Calculated properties

| formula | space group | case | functional | remark | result | expt. |
|---|---|---|---|---|---|---|
| Sr5Sb2OTe | P4/mmm, no. 123 | - | SevenNet-0 (machine-learned potential) | - | bulk modulus B 37 GPa | - |
| manganese nickel silicide MnNiSi4 | P4/mmm, no. 123 | - | DFT-r2SCAN | without LO-TO splitting | top zone-centre optical mode 513 1/cm | - |
| KLaO2 | P63/mmc | - | SevenNet-0 (machine-learned potential) | without LO-TO splitting | top zone-centre optical mode 394 1/cm | - |
| PbTiAlSnO6 | Pm, no. 6 | - | DFT-r2SCAN | - | mean Ti–neighbor distance (5 nearest neighbors) 1.906 Å; mean Al–neighbor distance (5 nearest neighbors) 1.891 Å | - |
| rhombohedral Sb2Te3 | R-3m | +3.6% shear strain between [1-100] and [11-20] | HISS+SOC | doubtful: the gap is so narrow that the bands may be crossed or inverted | calculated band gap 0.05 eV | unstrained Sb2Te3 (R-3m): band gap 0.28 eV |
| PtSeS | P2/m, no. 10 | - | BEEF-vdW | doubtful: it relaxed to a cell whose proportions differ from the given one's by over 8% | average volume per atom 23.4 Å^3/atom | - |
| ZrRh2Li intermetallic | P4/mmm, no. 123 | - | SOGGA11 | - | average volume per atom 14.9 Å^3/atom | - |
| ordered In0.8Ga0.2P | R3m, no. 160 | - | rVV10 | - | harmonic mean of the directional hole effective masses 0.108 mₑ | - |
| Sr2NiCuAs2 | P-6m2 | - | DFT-PBEsol | - | bulk modulus B 71 GPa | - |
| Ti2CN | Pmma | - | DFT-r2SCAN | - | electron-phonon mass enhancement parameter λ 0.973; electron mean free path at 300 K 2.989 nm | - |
| Cs2SrMgBi2 intermetallic | P-4m2, no. 115 | - | TASK | - | effective mass of electrons 0.22 mₑ | - |
| RbBaSrO6I | R3, no. 146 | - | r²SCAN+D3(BJ) | doubtful | min. optical phonon freq. at Γ (imag. as negative) 26.83 1/cm; average ε_∞ 3.006; orientationally averaged refractive index in the long-wavelength limit 1.734; linear birefringence (e-ray index minus o-ray index) -0.056 | - |
| MnCo2In3 intermetallic | P4/mmm, no. 123 | - | HSEsol | doubtful | average volume per atom 17.0 Å^3/atom | - |
| ZnIr2Sn2 | C2/m | - | r²SCAN+SOC | - | average DOS within approximately ±0.4 eV of the Fermi level 0.399 states/eV per atom | - |
| Sn3SSe5 | R3, no. 146 | - | AK13 | - | harmonic mean of the directional hole effective masses 1.164 mₑ | - |
| ordered Mg0.5Hg0.5Se0.75Te0.25 | R3m, no. 160 | - | PET-OMAD-S (machine-learned potential) | - | min. optical phonon freq. at Γ (imag. as negative) 17.65 1/cm | - |
| vanadium gallium nitride V3GaN | Cmcm, no. 63 | - | r²SCAN+D3(BJ)-ATM | - | ΔH_f -0.79 eV atom⁻¹ | - |
| Sr3Ga2SnSi | Imm2 | - | DFT-PBEsol | - | min. optical phonon freq. at Γ (imag. as negative) 57.23 1/cm | - |
| HfPdCuIn intermetallic | F-43m, no. 216 | - | r²SCAN+rVV10 | - | average volume per atom 16.6 Å^3/atom | - |
| WNi3 intermetallic | I4/mmm, no. 139 | - | AM05 | - | average volume per atom 11.4 Å^3/atom | - |
| Ba2Br5 | Ibam | -1.5% biaxial strain in the (001) plane | DFT-HSE06 | - | average volume per atom 32.5 Å^3/atom | - |
| Cd3SbCl3 | Pm, no. 6 | - | DFT-PBEsol | - | harmonic mean of the directional hole effective masses 0.205 mₑ; G_H 5.48 GPa; modulus of elasticity (Hill average) 14.28 GPa; frequency of the highest optical mode at Γ in the computed cell 241.4 1/cm; VRH Poisson's ratio 0.302; longitudinal wave velocity of the polycrystalline aggregate 2.198 km/s | - |
| ordered Cu2ZnSnSe0.5S3.5 | Pm, no. 6 | - | PET-MAD-S 1.6+D3(BJ) (machine-learned potential) | - | ΔH_f -0.61 eV atom⁻¹ | - |
| Sc2IrCu intermetallic | Fm-3m, no. 225 | - | DFT-r2SCAN | - | cell parameter a 6.453 Å; ρ 8.544 g cm⁻³; mean nearest-neighbour distance 2.794 Å | - |